Computed values

Q: What does PBE give for zinc-blende AlP (F-43m) (+1.6% biaxial strain in the (111) plane)?
A: The volume is 21 Å³/atom.

Q: What does vdW-DF-cx give for MgHg3Zn2O6 (P3m1)?
A: The energy of formation is -1.2 eV/atom.

Q: What does LDA (VWN) give for La2FeScO6 (R-3)?
A: The net moment is 0.4 μB/atom.

Task: estimate the PET-OMat-S (machine-learned potential) result for PtNi3AuZn3 (P-4m2).
Answer: energy of formation -0.2 eV/atom

Task: estimate the HSE06@PBE result for rock-salt ZnO (Fm-3m) (+0.8% (001) biaxial strain).
Answer: computed smallest direct gap 3.712 eV
Experimentally, unstrained ZnO (P63mc) has a band gap of 3.37 eV (300 K).

Task: estimate the PBEsol result for cubic SrTiO3 (Pm-3m) (-2.4% uniaxial strain along [110]).
Answer: volume 12 Å³/atom
As measured, unstrained SrTiO3 (Pm-3m) has a volume of 11.91 Å³/atom (diffraction).

Task: estimate the PBEsol result for Pt3CoGeSi3 (Pm).
Answer: volume 14 Å³/atom

Task: estimate the PBE result for Sr2TiSnO6 (I4/m) (+1.2% biaxial strain in the (001) plane) (remark: doubtful).
Answer: hole mass (harmonic mean over directions) 1.656 m_e

Q: What does PET-OMAD-S (machine-learned potential) give for MgCu2VO4 (P-6m2) (-1% (0001) biaxial strain)?
A: The volume is 11 Å³/atom.

Task: estimate the r2SCAN result for a 2D form of Mo2S3Te (remark: doubtful).
Answer: electron affinity 3.7 eV

Task: estimate the LDA result for LuCuSSe (I41md) (remark: doubtful: it includes the strain energy of another functional's geometry).
Answer: energy of formation -1.1 eV/atom

Q: What does LDA give for Mn4GaAlB4 (C2/m) (+0.5% (010) biaxial strain)?
A: The net moment is 0.1 μB/atom.

Task: estimate the PBEsol result for FeCoNi2 (Pmmm) ((001) plane strained biaxially by -3%, remaining dimensions unchanged).
Answer: mean distance to the nearest neighbour 2.367 Å, shortest distance from Ni to its first shell of neighbours 2.367 Å and longest distance from Ni to its first shell of neighbours 2.481 Å

Q: What does PET-OMAD-S (machine-learned potential) give for SiC (Amm2) ((001) plane strained biaxially by +3%, remaining dimensions unchanged)?
A: The lowest optical phonon at the zone centre (negative if imaginary) is 186.2 cm⁻¹.

Task: estimate the MACE-MPA-0 (machine-learned potential) result for MgAl2 (Fd-3m) (remark: without LO-TO splitting).
Answer: top optical phonon 302 cm-1

Task: estimate the WC result for wurtzite CdS (P63mc).
Answer: computed band gap 1.0 eV
Experiment gives it a band gap of 2.42 eV (hexagonal).

Q: What does GLLB-SC give for a 2D form of GeBiSbTe4 (under an in-plane biaxial strain of +3%)?
A: The mean electron mass is 0.11 m_e.

Task: estimate the PBEsol result for NbN (P63mc).
Answer: volume 13 Å³/atom
As measured, NbN (Fm-3m) has a volume of 10.57 Å³/atom (diffraction).

Q: What does GW (G0W0 from PBE) give for HfTiSi2C4 (P3m1) (+1.5% (0001) biaxial strain)?
A: The computed band gap is 1.6 eV.

Task: estimate the SevenNet-l3i5 (machine-learned potential) result for MgCu2-type ScFe2.
Answer: lowest optical phonon at the zone centre (negative if imaginary) 155.4 cm⁻¹

Task: estimate the MACE-MPA-0 (machine-learned potential) result for MgCdNF (P3m1) (remark: without LO-TO splitting).
Answer: top optical phonon 542 cm-1

Q: What does optB88-vdW give for TiAlAs (Fdd2)?
A: The computed band gap is 0.0 eV.

Q: What does HSE03 give for a sheet of WTe2?
A: The electron affinity is 3.4 eV.

Q: What does PET-OMat-S (machine-learned potential) give for TaSi2C3 (I-4m2)?
A: The lowest optical phonon at the zone centre (negative if imaginary) is 155.3 cm⁻¹.

Task: estimate the r2SCAN+SOC result for L12 La3In (Pm-3m).
Answer: lowest optical phonon at the zone centre (negative if imaginary) 28.33 cm⁻¹

Task: estimate the HSE06 result for PbZnSSe (R3m).
Answer: computed smallest direct gap 1.238 eV

Q: What does r2SCAN give for Ba2FeB2O6 (P21/c)?
A: The net moment is 0.4 μB/atom.

Task: estimate the HSE06 result for Na2H2OS (Pm) (+1.6% strain applied along the [001] axis).
Answer: computed band gap 4.3 eV

Q: What does PBEsol give for YAlO3 (R32) (-2% strain applied along the [0001] axis)?
A: The volume is 11 Å³/atom.
In the lab, unstrained YAlO3 (P63/mmc) shows a volume of 12.34 Å³/atom (diffraction).

Task: estimate the PBE result for Zr8O13 (R-3) (remark: without LO-TO splitting).
Answer: top optical phonon 710 cm-1

Task: estimate the PBE result for Cu2InAlO4 (P-3m1) (remark: without LO-TO splitting).
Answer: top optical phonon 724 cm-1

Q: What does MACE-MPA-0 (machine-learned potential) give for NaH2N (I-4)?
A: The energy of formation is -0.5 eV/atom.
As measured, NaH2N (Fddd) has a formation enthalpy of -123.84 kJ/mol, or -0.32088 eV/atom (298 K).